Ti3N4 in R-3m by r²SCAN → mean atomic volume 11 Å^3/atom
La4AlBiTe2 in P4/mmm by r²SCAN → mean atomic volume 35 Å^3/atom
PbGeO3 in R-3 by r²SCAN → mean atomic volume 16 Å^3/atom; vs lab value: PbGeO3 (P2/c): volume = 15.95 Å³/atom (diffraction)
CuZnScO3 in R3m by r²SCAN → mean atomic volume 12 Å^3/atom